1. Hf2TiC3 in No. 164: optB88-vdW calculated electronic band gap 0.0 eV
2. In2Ga3As5 in No. 160, +2% isotropic strain within the (0001) plane: PBE (remark: doubtful: the gap is so narrow that the bands may be crossed or inverted) calculated electronic band gap 0.0 eV; vs experiment: Ga0.6In0.4As (alloy, F-43m): band gap = 0.9 eV (polycrystal, direct, n-type, extrapolated to 0 K, optical absorption)
3. Al5PAs4 in No. 82, -1.5% isotropic strain within the (001) plane: HSE06@PBE calculated electronic band gap 2.0 eV
4. GaAl3O6 in No. 146: HSE06@PBE calculated electronic band gap 6.3 eV; vs experiment: GaAl3O6 (alloy, R-3c): band gap = 7.88 eV (film, XPS energy-loss onset)
5. HfTa2ZrSi4 in No. 25, biaxially strained by +2% in the (001) plane, cell otherwise fixed: PBEsol calculated electronic band gap 0.0 eV
6. In2GaAs3 in P3m1: HSE06 calculated electronic band gap 0.4 eV
7. Sn6SiO8 in No. 186: r2SCAN0 calculated electronic band gap 3.6 eV
8. La2RuVO6 in No. 123: PBE calculated electronic band gap 0.0 eV
9. Sc2S2Se in No. 164: optB88-vdW calculated electronic band gap 1.1 eV
10. SrCaAsBr in No. 25, fixed SrCaAsI cell: AM05 calculated electronic band gap 0.7 eV
11. InGaSeTe in No. 160, -1.2% isotropic strain within the (0001) plane: PBEsol+D3 calculated electronic band gap 0.5 eV
12. Mg3Ag2P2S in No. 123: r2SCAN+D4 calculated electronic band gap 0.0 eV
13. B1 ZnO: LDA calculated electronic band gap 0.8 eV; vs experiment: ZnO (wurtzite, P63mc): band gap = 3.4 eV (300 K)
14. GeSi5 in No. 156: HSE06@PBE calculated electronic band gap 1.1 eV
15. Na4SnO4 in P-1: PBE+D3(BJ) calculated electronic band gap 2.2 eV
16. Zr4AgCu in No. 12, +1.5% isotropic strain within the (010) plane: r2SCAN calculated electronic band gap 0.0 eV
17. Zr3N2O3 in Cmcm, +1% uniaxial strain along [001], other dimensions held: PBEsol (remark: doubtful: the k-points may have missed a band edge, or a crossing of bands) calculated electronic band gap 2.8 eV
18. Sr2TiZrO6 in No. 123: PBE calculated electronic band gap 1.8 eV
19. Sr2LaRuO6 in No. 148, -3% isotropic strain within the (11-20) plane: PBE0@PBE calculated electronic band gap 3.0 eV
20. 2H-SiC, +0.75% isotropic strain within the (0001) plane: PBE calculated electronic band gap 2.4 eV; vs experiment: unstrained SiC (2H, P63mc): band gap = 3.2 eV
21. perovskite BaZrS3 in No. 62: HSE06@PBE calculated electronic band gap 2.1 eV; vs experiment: band gap = 1.96 eV (orthorhombic perovskite, single crystal, 80 K, photoluminescence)
22. ScLuAl2O6 in No. 121: PBE+rVV10L calculated electronic band gap 3.0 eV
23. AlBN2 in No. 187, at 8 GPa: HSE06@PBE calculated electronic band gap 3.1 eV
24. ZnS in No. 186, initially P63mc, polymorph 1: HSE06@PBE calculated electronic band gap 3.4 eV; vs experiment: ZnS (phase not stated): band gap = 3.7 eV (bulk)